Calculated properties

PBE+D3(BJ) gives a sheet of CdZnCl4 (P2/m) (3 layers) a cleavage energy Ecl of 0.20 J/m2.
rigid-ion Morse (force field) predicts that Mg2SnGeO6 (R3) has a transverse sound velocity vt of the polycrystalline aggregate of 3.885 km s⁻¹ and a θD from elastic constants of 586.5 K.
HSE06 predicts that the N_O defect (next to 3 O, 2 Ta and 2 Y) in yttrium orthotantalate (P21) (site fraction 1/16) (remark: doubtful) has a theoretical largest energy gap near the Fermi level of 2.492 eV. Experiment gives undoped YTaO4 (phase not stated) an optical gap of 5.1 eV (absorbance spectrum).
PBE+D3(BJ) predicts that MoSeTe (Pm) has an average interlayer spacing of 6.443 Å.
PBEsol predicts that ThCr2Si2-type Co2LaP2 has a unit-cell parameter a of 3.727 Å and a lattice parameter c of 11.07 Å. In experiments on it, a = 3.814, c = 11.041 Å (tetragonal layered ThCr2Si2-type, powder, diffraction).
r²SCAN predicts that the (010) surface of CsO (Immm) (9.5 Å film) has an E_vac − E_VBM of 2.41 eV.
PBE predicts that a nanosheet of GeBiSbTeSe3 (remark: doubtful: the cell and its end members may not have kept one structure) has an enthalpy of mixing from the two-dimensional end members GeBiSbTe4 and GeBiSbSe4 of the same structure type of 8.025 meV atom⁻¹.
HSE06@PBE predicts that a sheet of rhombohedral Bi2Se3 (R-3m) (3 layers) has a theoretical minimum vertical band gap of 0.713 eV. When Bi2Se3 (tetradymite-type, 6 quintuple layers, R-3m) is measured, the optical gap is 0.5 eV (few layers, film, 6 layers, optical absorption).
PET-MAD-S 1.6+D3(BJ) (machine-learned potential) gives a nanosheet of beta-zirconium chloronitride (1-layer) a cleavage energy Ecl of 0.26 J/m2.
PBEsol predicts that Ag substituting for Pt in Mo6IrPt (Pm-3) (1 in 4) has a substitution energy of 1.93 eV.
PBEsol predicts that the (101) facet of lithium magnesium nitride (P42/mmc) (8.6 Å thin film) has an average distance from each atom to its closest neighbor of 2.083 Å, a height difference between the highest and lowest nuclei in the film of 7.241 Å and a minimum distance between any two atoms of 2.040 Å.
HSE06 predicts that the Sb_Te defect (site 2 of 2) in Hg2Mg2SeTe3 (Pmm2) (8.33% Sb doping) has a theoretical largest energy gap near the Fermi level of 0.618 eV.
PBE predicts that the (0001) facet of A-type dieuropium trioxide (11.9 Å thin film) has a near-Fermi-level density of states (DOS, window half-width ≈ 0.2 eV) of 1.547 states/eV per atom, a spin polarization ratio near the Fermi energy of 100 % and a largest single-site spin moment (m_max) of 6.089 μ_B.
PBE+D3 predicts that the (100) facet of CuAgAs2S2 (Pmn21) (3.9 Å thin film) (remark: doubtful: it includes the strain energy of another functional's geometry) has a surface energy of 0.52 J/m2.
HSE06@PBE predicts that a nanosheet of Ga2TeSe (R3m) (1-layer) has a theoretical energy band gap of 1.99 eV. Experiment gives GaTe0.5Se0.5 (alloy, monoclinic, C2/m) a band gap of 1.8 eV (nanostructure, photoluminescence).
PBE predicts that ZnWO4 (P2/c) has a cell volume per atom of 11.4 Å^3/atom. Measurements on it find a volume of 11.07 Å³/atom (293 K, diffraction).
PBE predicts that the La_Y defect in yttrium hexaboride (Pm-3m) (site fraction 1/8) has a substitution energy of -1.09 eV.
PBEsol predicts that the N_As^{×} defect (next to 4 In) in GaIn2NAs2 (P3m1) (24-atom supercell) (remark: doubtful) has a near-Fermi-level density of states (DOS, window half-width ≈ 0.4 eV) of 0.109 states/eV per atom.
PBE+D3(BJ) gives MoWSSe3 (P3m1) (-2% biaxial strain in the (0001) plane) a unit-cell parameter a of 3.180 Å and a lattice parameter c of 12.70 Å.
PW91 predicts that the (110) facet of zirconium(IV) silicate (F-43m) (11.7 Å thin film) has a theoretical minimum vertical band gap of 1.049 eV.
LDA predicts that MoNbCN (R3m) has a near-Fermi-level density of states (DOS, window half-width ≈ 0.4 eV) of 0.424 states/eV per atom.
r²SCAN predicts that the Si_Pd^{×} defect in PdPtCo2Si4 (Pm) (32-atom supercell, elemental reference states) (remark: doubtful: it includes the strain energy of another functional's geometry) has an E_form of 2.43 eV.
PET-OMat-S (machine-learned potential) gives Sb substituting for S (next to 2 Pt and 1 Ta) in TaPt3S2Se6 (Pm) (1 in 6) (remark: doubtful: it includes the strain energy of another functional's geometry) a substitution energy of 0.97 eV.
PBE predicts that the (0001) facet of Bi8PdPt3 (R-3) (3.9 Å thin film) has an average distance from each atom to its closest neighbor of 2.934 Å, a height difference between the highest and lowest nuclei in the film of 1.853 Å and a minimum distance between any two atoms of 2.930 Å.
r²SCAN predicts that the Va_Cu^{×} defect in Al7Cu (C2/m) (32-atom supercell) has an average outward breathing displacement of the defect's nearest neighbours of 0.002 Å and a greatest distance moved by any host atom of 0.037 Å.
r²SCAN predicts that a (001) film of Cr (about 10 Å thick, with Mn for the outermost Cr) (remark: doubtful) has a net magnetization of 0.82 μ_B/atom.
PBEsol gives Hf2MgO5 (Cmcm) a unit-cell parameter a of 3.935 Å, a unit-cell edge length b of 10.26 Å, a lattice parameter c of 10.36 Å, a mass density of 7.329 g/cm³, an average distance from each atom to its closest neighbor of 2.008 Å and a minimum distance between any two atoms of 1.966 Å.
r²SCAN+D4 predicts that the (11-20) facet of calcium subnitride (R-3m) (9.0 Å thin film) has a work function Φ of 2.26 eV. Measurements on Ca2N (R-3m) find a work function of 2.6 eV (photoemission).
LDA predicts that a nanosheet of matlockite-type SrFI (2L) (remark: doubtful) has a direction-averaged hole mass mh (harmonic mean) of 0.657 m_0.
PBE gives the (001) facet of Sn2CuAu (Pnnm) (8.7 Å thin film) a near-Fermi-level density of states (DOS, window half-width ≈ 0.2 eV) of 0.376 states/eV per atom.
PBEsol predicts that the (110) facet of InCd (P4/nmm) (4.5 Å thin film) has a surface energy of 0.60 J/m2.
RPBE gives a neutral Fe vacancy in Fe3AlH (Pm-3m) (40-atom cell) a near-Fermi-level density of states (DOS, window half-width ≈ 0.4 eV) of 0.689 states/eV per atom, a spin polarization ratio near the Fermi energy of -66.15 %, a net magnetic moment of the simulation cell (spin only) of 46.58 μ_B and a largest single-site spin moment (m_max) of 2.103 μ_B.